{"formula": "2H-silver iron oxide", "sg": "#194", "xc": "r2SCAN+U", "calculated least direct gap [eV]": 1.69, "observed": "AgFeO2 (3-layer polytype, R-3m): optical gap 1.82 eV (powder, diffuse reflectance)"}
{"formula": "Y3RuO7", "sg": "#38", "xc": "r2SCAN and HSE06", "highest polar longitudinal frequency [cm-1]": 816}
{"formula": "NaAlTe2", "sg": "#140", "case": "T = 300 K", "xc": "r2SCAN+rVV10", "frequency below which heat is carried in 100 nm grains (50%) [cm-1]": 63, "frequency below which heat is carried in 100 nm grains (90%) [cm-1]": 327}
{"formula": "YMnGaO5", "sg": "Pbam", "xc": "r2SCAN+U", "highest phonon frequency [cm-1]": 781, "mean phonon frequency [cm-1]": 394, "Debye temperature of the mean phonon frequency [K]": 756, "widest phonon gap [cm-1]": 0, "zero point energy [meV/atom]": 73.3, "isochoric specific heat at 298 K [J/(g K)]": 0.498}
{"formula": "ytterbium dichloride", "sg": "#61", "xc": "DFT-r2SCAN", "highest phonon frequency [cm-1]": 249, "mean phonon frequency [cm-1]": 135, "Debye temperature of the mean phonon frequency [K]": 259, "widest phonon gap [cm-1]": 9, "zero point energy [meV/atom]": 25.1, "isochoric specific heat at 298 K [J/(g K)]": 0.294}
{"formula": "CaSc2SiN4", "sg": "#63", "xc": "DFT-r2SCAN", "remark": "has imaginary modes", "most imaginary phonon frequency [cm-1]": -20, "highest phonon frequency [cm-1]": 1001, "highest longitudinal phonon frequency at gamma [cm-1]": 1001}
{"formula": "alpha-manganese(II) orthogermanate", "case": "T = 300 K", "xc": "r2SCAN+U", "frequency below which heat is carried in 100 nm grains (50%) [cm-1]": 72, "frequency below which heat is carried in 100 nm grains (90%) [cm-1]": 176}
{"formula": "AgMgCr4Se8", "sg": "#216", "case": "T = 300 K", "xc": "DFT-r2SCAN", "frequency below which heat is carried (50%) [cm-1]": 32, "frequency below which heat is carried (90%) [cm-1]": 86}